ScGe2SbS5 [P3m1] by SCAN -> hole mass (harmonic mean over directions) 0.775 m_e
V2Ta3Hf2C7 [R3m] by optB88-vdW (remark: doubtful: it includes the strain energy of another functional's geometry) -> formation energy -0.74 eV/atom
rutile (TiO2) by DFT (LDA) -> mean electronic relative permittivity 8.050, long-wavelength refractive index (mean over directions) 2.837; vs expt.: electronic permittivity = 6.34 (average over crystal directions), refractive index = 2.75 (rutile, visible light)
CuRuLa2Sb4 [P-4m2] by DFT-PBE -> lattice constant a 4.463 Å, lattice constant c 10.24 Å, density 7.569 g/cm³, mean distance to the nearest neighbour 2.952 Å, shortest distance from Sb to its first shell of neighbours 2.656 Å, longest distance from Sb to its first shell of neighbours 3.413 Å